When Sr$_2$CdO$_3$ (Imm2, orthorhombic) is calculated with AM05, the volume is 15.8 Å³ per atom.
When ScV$_2$B$_6$ (P6/mmm, hexagonal) is calculated with PET-OMat-S (machine-learned potential), the shear modulus (Hill average) is 221.7 GPa, the Young's modulus (Hill average) is 510.2 GPa, the elastic constant C11 is 603.1 GPa, the elastic constant C12 is 79.83 GPa, the elastic constant C13 is 116.6 GPa and the elastic constant C33 is 390.5 GPa.
We ran DFT (LDA) on LuInP2O8 (I-4m2) and found that its volume is 11.0 Å³ per atom.
When MoTlOCl$_4$ (C2, monoclinic) (+1.5% isotropic strain within the (100) plane) is calculated with vdW-DF-C09, the volume is 22.2 Å³ per atom.
When TiTaNi2Si2 (Amm2) is calculated with DFT-r2SCAN, the lowest optical phonon at the zone centre (negative if imaginary) is 110.3 cm⁻¹.
When YZrF$_6$ (Fm$\bar{3}$m, cubic) ([110] axis strained uniaxially by +1%) is calculated with PET-OMAD-S (machine-learned potential), the lowest optical phonon at the zone centre (negative if imaginary) is 34.04 cm⁻¹.
When CsRbAuAs (Ama2, orthorhombic) is calculated with PET-MAD-S 1.6 (machine-learned potential), the elastic Debye temperature is 107.1 K.
We ran DFT-PBEsol on Al3P2As (C222) (at 1.5 GPa) and found that its lowest optical phonon at the zone centre (negative if imaginary) is 97.54 cm⁻¹, its mean lattice thermal conductivity at 300 K is 36.56 W/(m K) and its mean lattice thermal conductivity at 300 K with a single isotope of each element is 36.56 W/(m K).
When Ga$_4$PAsSb$_2$ (Pmm2, orthorhombic) is calculated with DFT (LDA), the bulk modulus is 67 GPa.
We ran WC on TiRh$_2$Pd (P4/mmm, tetragonal) and found that its energy of formation is -0.63 eV per atom.
When Ta4AlW5 (P4/mmm) is calculated with PET-OMAD-S (machine-learned potential), the bulk modulus is 229 GPa.
When SrCaPt$_2$Ga (Imm2, orthorhombic) is calculated with HISS+SOC, the density of states within about 0.2 eV of the Fermi level is 0.266 states/eV per atom.
When Mg$_2$Rh$_3$In (Cmmm, orthorhombic) ([100] axis strained uniaxially by -2.25%) is calculated with HSE12s (remark: without LO-TO splitting), the top optical phonon is 320 cm⁻¹.
We ran DFT-r2SCAN on Ca$_2$RhAgN (P4/mmm, tetragonal) and found that its resistivity from phonons at 300 K (in the basal plane) is 27.77 μΩ cm, its resistivity from phonons at 300 K (along c) is 3.408 μΩ cm, its electron-phonon coupling constant λ is 0.173 and its electrons' mean free path at 300 K is 17.92 nm.
When Mg3ZnCd (Imm2) (at 1.5 GPa) is calculated with DFT (LDA), the density of states within about 0.2 eV of the Fermi level is 0.305 states/eV per atom.
When Ga$_2$Al$_2$Sb$_3$As (Pmm2, orthorhombic) is calculated with DFT-HSE06, the calculated smallest direct gap is 1.097 eV.
When VMoSe$_3$Te (P3m1, trigonal) is calculated with revTPSS, the calculated band gap is 0.00 eV.
When PtAl6Ge2 (P-62m) is calculated with DFT-PBEsol (remark: without LO-TO splitting), the top optical phonon is 339 cm⁻¹.
When ScAuAg (I4mm) is calculated with DFT-r2SCAN, the volume is 18.4 Å³ per atom.
When ZrNbSi2 (P21/m) is calculated with DFT-r2SCAN, the resistivity at 300 K is 32.4 μΩ cm.
When OsNO$_2$F$_6$ (Cmmm, orthorhombic) (at p = 6 GPa) is calculated with M06-2X, the calculated band gap is 7.25 eV.
When HfAgZnIn (P4mm, tetragonal) is calculated with DFT (LDA), the density of states within about 0.2 eV of the Fermi level is 0.428 states/eV per atom and the mean Fermi velocity is 5.681 10⁵ m/s.
When aluminum arsenide (P4$_2$/mnm, tetragonal) is calculated with PET-OMAD-S (machine-learned potential), the shear modulus (Hill average) is 16.87 GPa, the Young's modulus (Hill average) is 46.38 GPa, the energy relative to the zinc blende structure is 66.81 meV/atom, the Poisson's ratio (Hill average) is 0.375 and the Vickers hardness (empirical estimate) is 2.547 GPa. Experimentally, AlAs (F-43m) has a shear modulus of 42.4 GPa, a Young's modulus of 116 GPa, a Poisson's ratio of 0.27 and a Knoop hardness of 5 GPa.
When PtAg$_8$ (I4/mmm, tetragonal) is calculated with DFT-r2SCAN, the calculated band gap is 0.00 eV.
We ran DFT-PBEsol on In$_2$Al$_5$P$_3$As$_4$ (R3m, rhombohedral) and found that its bulk modulus is 72 GPa.
We ran vdW-DF3-opt2 on Zr$_2$SnGeO$_8$ (Cmmm, orthorhombic) and found that its volume is 12.0 Å³ per atom.
We ran DFT-r2SCAN on PtAl$_5$ (I4/mcm, tetragonal) and found that its volume is 16.8 Å³ per atom.
We ran DFT-HSE06 on NbIrCo (P63/mmc) (+3.6% uniaxial strain along [11-20], other dimensions held) and found that its calculated band gap is 0.00 eV.
When Tl$_2$SCl$_4$IBr (I4mm, tetragonal) is calculated with TM, the volume is 27.4 Å³ per atom.
When CuNiO2 (C2/m) (-0.5% biaxial strain in the (001) plane) is calculated with r2SCAN+SOC (remark: doubtful), the largest spin moment on one atom is 1.524 μB and the largest orbital moment on one atom, in size is 0.075 μB.
We ran DD-RSH-CAM on CaAs$_2$N$_4$ (Cc, monoclinic) and found that its calculated band gap is 4.35 eV.
When Ag$_2$Al$_2$SSe$_3$ (C2, monoclinic) is calculated with DFT (LDA), the volume is 22.4 Å³ per atom.